DFT results

Calculations on ordered AlP0.5As0.5 in R3m with WC yield a V/N of 21.7 Å^3/atom.
Calculations on trisodium arsenide in Fm-3m with DFT (PBE) yield a V/N of 23.1 Å^3/atom. Measurements on Na3As (P63/mmc) find a volume of 25.17 Å³/atom (diffraction).
Calculations on zincblende Si0.5Ge0.5 in F-43m with r²SCAN+rVV10 (remark: doubtful: it includes the strain energy of another functional's geometry) yield a ΔE_f of 0.03 eV/atom.
With DFT (PBEsol), we obtain for L12 AgPt3 (uniaxially strained by -4.5% along [001]) a density of states within about 0.2 eV of the Fermi energy of 0.881 states/eV per atom, a mean Fermi velocity ⟨v_F⟩ of 4.288 10⁵ m/s, a strain energy of 10.99 meV per atom and a uniaxial stress (tension positive) of -4.599 GPa.
With DFT (PBEsol), we obtain for tetragonal lead(II) titanate ((110) biaxial strain, ε = +2%) (remark: doubtful) a unit-cell edge length c of 4.344 Å. In the lab, unstrained PbTiO3 (tetragonal perovskite, P4mm) shows a = 3.902, c = 4.143 Å.
With DFT (PBE), we obtain for Co10NiCu in P3m1 ((0001) biaxial strain, ε = +1.6%) a V/N of 11.3 Å^3/atom.
Calculations on NaBaGaF6 in P312 with DFT (PBE) (remark: without LO-TO splitting) yield a top zone-centre optical mode of 496 1/cm.
Calculations on wurtzite gallium monophosphide in P6_3mc with revPBE yield a theoretical E_g^dir of 1.465 eV. Experimentally, GaP (P63mc) has a band gap of 2.19 eV (nanostructure, film, 10 K, photoluminescence excitation).
Calculations on Sn2PbSi in Pmm2 (+1.5% biaxial strain in the (001) plane, other dimensions held) with LAK (remark: doubtful) yield a density of states within about 0.2 eV of the Fermi energy of 0.094 states/eV per atom.
Calculations on ordered Ge0.625Si0.375 in Cm ((001) biaxial strain, ε = -3%) with DFT (PBE) yield a strain energy of 21.54 meV per atom and a half-trace of the in-plane stress tensor (compression negative) of -5.232 GPa.
Calculations on Sc3Co2Ge3 in Cmcm ((001) biaxial strain, ε = -2%) with r2SCAN meta-GGA yield a V/N of 15.9 Å^3/atom. In experiments on unstrained Sc3Co2Ge3 (Cmcm), the volume is 16.76 Å³/atom (diffraction).
With DFT (PBE), we obtain for ordered Hf0.5Ti0.5S2 in Cmmm ((001) biaxial strain, ε = +1.5%) a longest Ti–neighbour distance in the first coordination sphere of 2.560 Å and an ε_⊥ (normal to the (001) plane) of -1.100 %.
With vdW-DF-cx, we obtain for V2AuGa in P4/mmm (remark: doubtful) a density of states within about 0.2 eV of the Fermi energy of 0.863 states/eV per atom and a mean Fermi velocity ⟨v_F⟩ of 2.591 10⁵ m/s.
With DFT (PBEsol), we obtain for AuCuI2 in R3m (remark: doubtful: the gap is so narrow that the bands may be inverted) an electron band mass of 0.05 m_e.
With DFT (PBE), we obtain for CrMoO6 in P4/mmm a density of states within about 0.2 eV of the Fermi energy of 0.434 states/eV per atom.
With PET-OMat-S (machine-learned potential), we obtain for face-centered cubic cobalt metal a B_0 of 169 GPa. Experiment gives it a bulk modulus of 187 GPa (fcc).
Calculations on TiSiO4 in Cmmm with DFT (PBEsol) yield a B_0 of 256 GPa.
With DFT (PBE), we obtain for SnGe4Si in P3m1 ((11-20) biaxial strain, ε = -2.25%) an ε_⊥ (normal to the (11-20) plane) of 1.336 %.
With WC, we obtain for LaBiAl2O6 in P4/mmm (remark: doubtful: it includes the strain energy of another functional's geometry) a ΔE_f of -2.74 eV/atom.
Calculations on TiWO5 in Cc ((100) biaxial strain, ε = +1.6%) with PBE+U yield a harmonic average of the effective mass of holes over crystal directions of 3.184 m_e.
Calculations on Ag3LiS2 in Ibam (-0.75% uniaxial strain along [100]) with DFT (PBEsol) yield a V/N of 20.7 Å^3/atom.
With AM05, we obtain for Ca3BaS in Pm-3m a V/N of 35.9 Å^3/atom.
Calculations on Hg3SeTe2 in P3m1 with DFT-LDA yield a V/N of 32.0 Å^3/atom.
Calculations on MgGe3Zn2O6 in P3m1 (at the lattice parameters of MgSn3Zn2O6) with r²SCAN+rVV10 yield a theoretical E_g^dir of 1.049 eV.